DFT results

When C16H11IS [P1] is calculated with r2SCAN+D3(BJ) (remark: doubtful), the directionally averaged hole effective mass (harmonic mean) is 5.992 mₑ.
We ran DFT (PBEsol) on MgZn4SSe4 [R3m, no. 160] (biaxial ε∥ = -0.75%, (10-10) plane) and found that its directionally averaged hole effective mass (harmonic mean) is 0.321 mₑ, its total energy per atom referenced to zero strain is 0.956 meV atom⁻¹ and its mean in-plane stress (negative in compression) is -0.826 GPa.
We ran mBJ on Zn5S3Se2 [R3m, no. 160] (-0.75% uniaxial deformation along [0001]) and found that its directionally averaged hole effective mass (harmonic mean) is 0.564 mₑ.
We ran HISS on Mg3La2LuN3O3 [C2/m] (remark: doubtful) and found that its directionally averaged hole effective mass (harmonic mean) is 0.634 mₑ.
We ran MGGAC on n-butane (C4H10) (biaxial ε∥ = -1.2%, (001) plane) (remark: doubtful) and found that its directionally averaged hole effective mass (harmonic mean) is 3.214 mₑ.
When RbMgSb [P4/nmm, no. 129] is calculated with TASK (remark: doubtful), the directionally averaged hole effective mass (harmonic mean) is 0.601 mₑ.
When CuGaTi2O6 [R3, no. 146] (-3.6% (10-10) biaxial strain, out-of-plane dimension fixed) is calculated with DFT (PBEsol) (remark: doubtful), the directionally averaged hole effective mass (harmonic mean) is 3.569 mₑ.
When Zn3AsCl3 [Pm, no. 6] is calculated with DFT-LDA, the directionally averaged hole effective mass (harmonic mean) is 0.278 mₑ.
When C12H6Se6 [C2/c, no. 15] is calculated with HSE06+D3(BJ) (remark: doubtful), the directionally averaged hole effective mass (harmonic mean) is 3.011 mₑ.
We ran DFT (r2SCAN) on Pb5ZnS2Te4 [Cm, no. 8] (remark: doubtful) and found that its directionally averaged hole effective mass (harmonic mean) is 0.584 mₑ.
When C30H18 [C2/c] (at 4 GPa) is calculated with non-SCC DFTB+LJ (tight binding), the directionally averaged hole effective mass (harmonic mean) is 3.437 mₑ.
We ran DFT (r2SCAN) on rhombohedral BiAlO3 (biaxial ε∥ = +1%, (10-10) plane) (remark: doubtful) and found that its directionally averaged hole effective mass (harmonic mean) is 2.121 mₑ.
We ran DFT-LDA on Rb3SbSeTe3 [R3m, no. 160] and found that its directionally averaged hole effective mass (harmonic mean) is 0.950 mₑ.
When SrGeP2O8 [C2/m] is calculated with LAK (remark: doubtful), the directionally averaged hole effective mass (harmonic mean) is 1.921 mₑ.
We ran HSE06+D3(BJ) on C7H3IN4 [P21, no. 4] (at 4.5 GPa) (remark: doubtful) and found that its directionally averaged hole effective mass (harmonic mean) is 1.234 mₑ.
When Pb2BiTaO6 [C2/m, no. 12] (biaxial ε∥ = -3%, (100) plane) is calculated with rev-vdW-DF2, the directionally averaged hole effective mass (harmonic mean) is 0.524 mₑ, the total energy per atom referenced to zero strain is 21.56 meV atom⁻¹ and the mean in-plane stress (negative in compression) is -7.783 GPa.
We ran hybrid DFT (HSE06) on K2NaLaF6 [I4/m, no. 87] (remark: doubtful) and found that its directionally averaged hole effective mass (harmonic mean) is 4.238 mₑ.
We ran DFT (r2SCAN) on Mg4Cd4S7Se [P3m1, no. 156] and found that its directionally averaged hole effective mass (harmonic mean) is 0.649 mₑ.
When Sc2O3 [C2/m, no. 12] ([001], [010] shear strain component = +3.6%) is calculated with SOGGA11, the directionally averaged hole effective mass (harmonic mean) is 2.734 mₑ.
We ran DFT (PBEsol) on monoclinic WO3 [P21/c, no. 14] (remark: doubtful) and found that its directionally averaged hole effective mass (harmonic mean) is 1.802 mₑ.
When PbZrO3 [R-3] (+0.5% uniaxial strain along [0001]) is calculated with DFT (r2SCAN), the directionally averaged hole effective mass (harmonic mean) is 0.818 mₑ, the total energy per atom referenced to zero strain is -0.057 meV atom⁻¹ and the uniaxial tensile stress (negative in compression) is 0.046 GPa.
We ran vdW-DF-cx on bromoform (CHBr3) [P63, no. 173] (at 2 GPa) (remark: doubtful) and found that its directionally averaged hole effective mass (harmonic mean) is 2.874 mₑ.
We ran DFT (r2SCAN) on Ag3GeF7 [R3m, no. 160] (remark: doubtful) and found that its directionally averaged hole effective mass (harmonic mean) is 3.552 mₑ.
We ran hybrid DFT (HSE06) on t-HfO2 (remark: doubtful) and found that its directionally averaged hole effective mass (harmonic mean) is 1.167 mₑ.
We ran DFT (PBEsol) on Cd2TeSO8 [P-4m2, no. 115] (at 0.5 GPa) (remark: doubtful: the cell may not be fully relaxed) and found that its directionally averaged hole effective mass (harmonic mean) is 5.279 mₑ.
When LaInOSe2 [P4/nmm, no. 129] is calculated with DFT (r2SCAN), the directionally averaged hole effective mass (harmonic mean) is 0.582 mₑ.
When C5Cl3MnO5Sn [P21/c, no. 14] (biaxial ε∥ = +1%, (001) plane) is calculated with hybrid DFT (HSE06) (remark: doubtful), the directionally averaged hole effective mass (harmonic mean) is 6.408 mₑ.
When WS2 (single layer, P63/mmc) is measured, the hole mass is 0.39 m_e (monolayer, film, 300 K, parabolic fit of ARPES bands). We ran DFT-LDA on rhombohedral WS2 ([1-100], [11-20] shear strain component = +4.5%) and found that its directionally averaged hole effective mass (harmonic mean) is 0.729 mₑ, its total energy per atom referenced to zero strain is 11.00 meV atom⁻¹ and its shear stress component is 4.621 GPa.
When CdHgZn2S4 [Ama2, no. 40] is calculated with DFT (PBEsol), the directionally averaged hole effective mass (harmonic mean) is 0.271 mₑ and the energy relative to the ordered I-4 structure is 13.39 meV atom⁻¹.
When Ag2MgSiO4 [I-4, no. 82] (at 2 GPa) is calculated with SCAN (remark: doubtful), the directionally averaged hole effective mass (harmonic mean) is 2.375 mₑ.
We ran TASK on LiNbO3-type ZnGeO3 [R3c] (at 4.5 GPa) and found that its directionally averaged hole effective mass (harmonic mean) is 2.305 mₑ.
When HgGa2SSe3 [P1, no. 1] is calculated with mBJ, the directionally averaged hole effective mass (harmonic mean) is 0.506 mₑ.